SnSiO4 (P3121)
functional: DFT-r2SCAN
volume per atom: 14 Å3/atom

chalcopyrite ZnSnP2 (I-42d, no. 122)
functional: HSE06+D3
volume per atom: 22 Å3/atom

monoclinic Ca2InTaO6 (P2_1/c, no. 14)
functional: DFT-HSE06
volume per atom: 12 Å3/atom

tetragonal CuCd2AlS4 (I-4, no. 82)
functional: r²SCAN+rVV10
volume per atom: 21 Å3/atom

Hf2TaMn3 (P63/mmc)
functional: DFT-r2SCAN
volume per atom: 17 Å3/atom

Sr4Nb5O15 (C2/m)
functional: DFT-r2SCAN
volume per atom: 13 Å3/atom

tetragonal Mg2SnSiN4 (I-4, no. 82)
functional: DFT-r2SCAN
volume per atom: 12 Å3/atom

orthorhombic BaPdCuAl5 (Imm2, no. 44)
functional: DFT-r2SCAN
volume per atom: 19 Å3/atom

Cu2ZnSiTe2S2 (C2)
functional: DFT-HSE06
volume per atom: 22 Å3/atom

trigonal Ge2As2Se5 (P-3m1, no. 164)
functional: rev-vdW-DF2
volume per atom: 23 Å3/atom

rock-salt YAs
functional: DFT-r2SCAN
volume per atom: 25 Å3/atom
measured: volume = 24.21 Å³/atom (diffraction)

hexagonal CaAuP (P6_3/mmc, no. 194)
functional: DFT-r2SCAN
volume per atom: 21 Å3/atom
measured: volume = 20.47 Å³/atom (diffraction)

tetragonal CoSn2 (I4/mcm, no. 140)
functional: OFR2
volume per atom: 18 Å3/atom
measured: volume = 18.42 Å³/atom (diffraction)

monoclinic AlNbO4
functional: r²SCANh
volume per atom: 12 Å3/atom

hexagonal Dy2Mn12P7 (P-6, no. 174)
functional: DFT-r2SCAN
volume per atom: 14 Å3/atom

trigonal FeCoGa (P-3m1, no. 164)
functional: DFT-r2SCAN
volume per atom: 12 Å3/atom

defect chalcopyrite CdAl2S4 (I-4, no. 82)
functional: r²SCAN+rVV10
volume per atom: 22 Å3/atom
measured: volume = 22.82 Å³/atom (diffraction)

rhombohedral KCu4As2 (R-3m, no. 166)
functional: r²SCAN+rVV10
volume per atom: 18 Å3/atom

triclinic Li3Ti2V3O10 (P-1, no. 2)
functional: r²SCAN+U
volume per atom: 10 Å3/atom

Be2SnGeP4 (I-4)
functional: r²SCANh
volume per atom: 19 Å3/atom

tetragonal VCo4Be3 (P4/mmm, no. 123)
functional: DFT-r2SCAN
volume per atom: 9 Å3/atom

triclinic FeS2O6 (P-1, no. 2)
functional: r²SCAN+U
volume per atom: 14 Å3/atom

cubic La3CuCl3 (Pm-3m, no. 221)
functional: r²SCAN+rVV10
volume per atom: 29 Å3/atom

orthorhombic Y3Mg2Zn9 (Immm, no. 71)
functional: r²SCAN+rVV10
volume per atom: 18 Å3/atom

orthorhombic Cu2ZnGeTe2S2 (Pmn2_1, no. 31)
functional: DFT-r2SCAN
volume per atom: 23 Å3/atom

cubic UIr3 (Pm-3m, no. 221)
functional: DFT-r2SCAN
volume per atom: 16 Å3/atom
measured: volume = 16.45 Å³/atom (diffraction)

Mg4Ag5In (P4/mmm)
functional: DFT-r2SCAN
volume per atom: 18 Å3/atom

bixbyite La2O3
functional: DFT-r2SCAN
volume per atom: 18 Å3/atom
measured: volume = 18.62 Å³/atom (diffraction)

orthorhombic Er3GaS6 (Cmc2_1, no. 36)
functional: r²SCAN+rVV10
volume per atom: 22 Å3/atom
measured: volume = 21.75 Å³/atom (diffraction)

cubic Sr2AlNbO6 (Fm-3m, no. 225)
functional: DFT-r2SCAN
volume per atom: 12 Å3/atom

inverse perovskite Ba3PbO (Pm-3m)
functional: r²SCAN+rVV10
volume per atom: 32 Å3/atom
measured: volume = 32.54 Å³/atom (diffraction)

monoclinic Mn3OF5 (C2/m, no. 12)
functional: DFT-r2SCAN
volume per atom: 12 Å3/atom